First-principles data

Compound	Symmetry	Case	experiment	Functional	Remark	Result
HgSO4	Pmn21	sheet, 1 layer	-	SevenNet-0+D3(BJ) (machine-learned potential)	-	cleavage energy 0.6 J/m2
ordered Mg2Si0.5Ge0.5	P4/mmm	Cu atom occupying a Mg lattice site, 1 in 16	-	GGA-PBE	-	substitution energy 1.0 eV
platinum digermanide(010) slab	Pnnm	15.7 Å film	-	GGA-PBE	-	surface energy 1.0 J/m2
double perovskite La2CrFeO6	R-3	neutral La vacancy, 30-atom cell, from the pure elements	-	GGA-PBEsol	-	formation energy 7.8 eV
ordered Ga0.5Sc0.5AlBN3	Cm	-	-	GGA-PBEsol	-	electron effective mass 0.92 m_e
ordered Ga0.6Al0.4P0.8As0.2	Cm	neutral P vacancy defect (site 3 of 4), 30-atom cell	-	LDA	doubtful: the moment doesn't fit the electron count, so bands are partly filled on this k-mesh	net spin moment of the cell 0.698 μB; largest spin moment on one atom 0.168 μB
SbAsO4	-	N atom occupying an O lattice site (site 3 of 3) in a sheet, 1 in 16	-	HSE06@PBE	-	calculated gap between filled and empty levels 2.598 eV; net spin moment of the cell 1 μB; largest spin moment on one atom 0.295 μB
cubic zinc sulfide(110) slab	-	15.1 Å film	-	optB88-vdW	doubtful: it includes the strain energy of another functional's geometry	surface energy 0.6 J/m2
Hf2ZrS6	-	neutral S vacancy defect (next to 2 Hf and 1 Zr) in a sheet, 27-atom cell	-	LDA	-	work function 5.3 eV
rock-salt tantalum carbide	Fm-3m	neutral C vacancy defect, 32-atom cell, C-rich	-	LAK	doubtful: it includes the strain energy of another functional's geometry	formation energy 0.6 eV
Mg3Cu5	C222	neutral Cu vacancy defect (site 2 of 4), 32-atom cell	-	GGA-PBEsol	-	mean outward shift of the defect site's first shell of neighbours -0.005 Å; largest shift of a host atom 0.327 Å
ordered SnSi1.5Ge0.5C2	Cm	neutral C vacancy defect (site 2 of 4), 30-atom cell	-	GGA-PBEsol	-	largest shift of a host atom 0.197 Å
silver(001) slab	-	10.1 Å film	work function = 4.64 eV (fcc, single crystal, (001) face)	GGA-PBE	-	work function 4.2 eV
ReNCl4	I4	W substituting for Re, 1 in 4	-	PET-OMat-S (machine-learned potential)	doubtful: it includes the strain energy of another functional's geometry	substitution energy -0.4 eV
lithium metaborate	P21/c	-	optical gap = 7.56 eV (vacuum-UV transmission cutoff)	GGA-PBE	-	calculated widest gap near the Fermi level 5.763 eV; calculated gap between filled and empty levels 5.763 eV
ordered Zr0.5Ti0.5O2(001) slab	P21	15.4 Å film	-	r²SCAN	-	ionization potential 4.4 eV